| compound | symmetry | system | method | remark | result | expt. |
|---|---|---|---|---|---|---|
| tetragonal ordered Ge₀.₅Si₀.₅O₂ (1 0 0) surface | P4̄2₁m, tetragonal | 6.5 Å slab | HSE06@PBE | - | ionization energy 9.84 eV | - |
| orthorhombic CoNiSi₂ | Pmc2₁, orthorhombic | - | PBEsol | - | D(E) averaged from about 0.2 eV below to about 0.2 eV above E_F 0.331 states/eV per atom | - |
| CuPt-ordered GaP₀.₅As₀.₅ | - | neutral V_P defect, simulation box of 28 atoms | PBEsol | - | average nearest-neighbor outward relaxation at the defect site -0.219 Å; largest displacement magnitude among host-lattice atoms 0.725 Å | - |
| Ga3Al2P5 | Cm | (010) surface, 3.8 Å film | LDA | - | calculated min. direct gap 2.049 eV | - |
| GeCrTe3 | R-3 | - | PBE+rVV10L+U | - | largest single-site spin moment (m_max) 3.601 μB | ordered moment = 3 μB (layered van der Waals crystal, ferromagnetic, single crystal, for Cr, 10 K, magnetization) |
| monoclinic Al₂Cu | P2/m, monoclinic | In_Al defect (next to 8 Al and 4 Cu), site fraction 1/24 | LAK | - | D(E) averaged from about 0.4 eV below to about 0.4 eV above E_F 0.295 states/eV per atom | - |
| B2 CoAl | Pm-3m | (110) surface, 10.0 Å film | PBEsol | - | mean NN distance 2.415 Å; extent of the slab's atomic coordinates along the surface normal 8.192 Å; smallest interatomic separation 2.374 Å | - |
| TiVMo6N8 | P-3m1 | - | MACE-MPA-0 (machine-learned potential) | - | volume 9.8 Å³ per atom | - |
| monoclinic BaAgCuO₂ | C2/c, monoclinic | - | r2SCAN | - | calculated band gap 2.15 eV | - |
| monoclinic ordered In₀.₅Al₀.₅P | Cm, monoclinic | - | PBE | - | elastic Debye temperature θ_D 377.6 K | - |
| TiFeSb | F-43m | (110) surface, 8.3 Å film | BLYP | - | D(E) averaged from about 0.2 eV below to about 0.2 eV above E_F 0.755 states/eV per atom; degree of spin polarisation around E_F -40.08 %; largest single-site spin moment (m_max) 1.841 μB | - |
| ZrGeO4 | I-4m2 | (100) surface, 7.7 Å film | HSE06@PBE | - | calculated min. direct gap 4.660 eV | - |
| Hg2AsI | R3m | - | LDA | - | D(E) averaged from about 0.4 eV below to about 0.4 eV above E_F 0.113 states/eV per atom | - |
| monoclinic ordered W₀.₂₅Mo₀.₇₅S₂ | Cm, monoclinic | sheet, 2 ML | HSE06@PBE | - | ionization energy 5.57 eV | - |
| orthorhombic TiRuIr₂O₈ | Pmmm, orthorhombic | neutral Ru_Ir defect (site 2 of 2), simulation box of 24 atoms | LDA | doubtful | net spin magnetic moment per cell 0.001 μB | - |
| tetragonal Sr₂ZrTiO₆ | I4/m, tetragonal | neutral V_Zr defect, pure-element reservoirs, 40-atom supercell | r2SCAN+D3(BJ)-ATM | doubtful: it includes the strain energy of another functional's geometry | defect formation enthalpy ΔH_f 16.77 eV | - |